Calculated properties

Formula, Symmetry, measured, Theory, Result
Na2SrVCl6, R3, -, r2SCAN+U+rVV10, spontaneous magnetization 0.14 T
Bi25O38, P1, -, r²SCAN, spontaneous magnetization 0.011 T
TlU(AsO4)2, P-3m1, -, r2SCAN+U, spontaneous magnetization 0.053 T
U2LaNa3Se6, C2/m, -, r2SCAN+rVV10, spontaneous magnetization 0.22 T
FeTaP2, Pnma, -, r²SCAN, spontaneous magnetization 0.40 T; spin polarization ratio at the Fermi level -38 %
Pd12RhFe6, R-3, -, r²SCAN, spontaneous magnetization 1.06 T; spin polarization ratio at the Fermi level -59 %
MnNiI6, C2/m, -, r2SCAN+U+rVV10, spontaneous magnetization 0.10 T; spin polarization ratio at the Fermi level 2 %
RhCo3Fe4, P4/mmm, -, r²SCAN, spontaneous magnetization 2.30 T; spin polarization ratio at the Fermi level -41 %
Cs2TlTiBr6, P-1, -, r2SCAN+U+rVV10, spontaneous magnetization 0.032 T
CoNb2P6O21, P21/c, -, r2SCAN+U, spontaneous magnetization 0.088 T
Mg2CoNb2O8, C2/c, -, r2SCAN+U, spontaneous magnetization 0.24 T
LiBaRu2O8, C2/m, -, r²SCAN, spontaneous magnetization 0.19 T; spin polarization ratio at the Fermi level 100 %
USb, Pm-3m, -, r2SCAN+rVV10, spontaneous magnetization 0.67 T; spin polarization ratio at the Fermi level 56 %
Pt8Ni2Co, C2/m, -, r²SCAN, spontaneous magnetization 0.50 T; spin polarization ratio at the Fermi level -32 %
TaAg6F12, R-3, -, r²SCAN, spontaneous magnetization 0.039 T; spin polarization ratio at the Fermi level -90 %
FeNiSr2O6, Fm-3m, "SrFe0.5Ni0.5O3 (alloy, Pm-3m): saturation moment per atom = 0.36 μB (5 K, SQUID magnetometry)", r2SCAN+U, spontaneous magnetization 0.49 T; spin polarization ratio at the Fermi level -21 %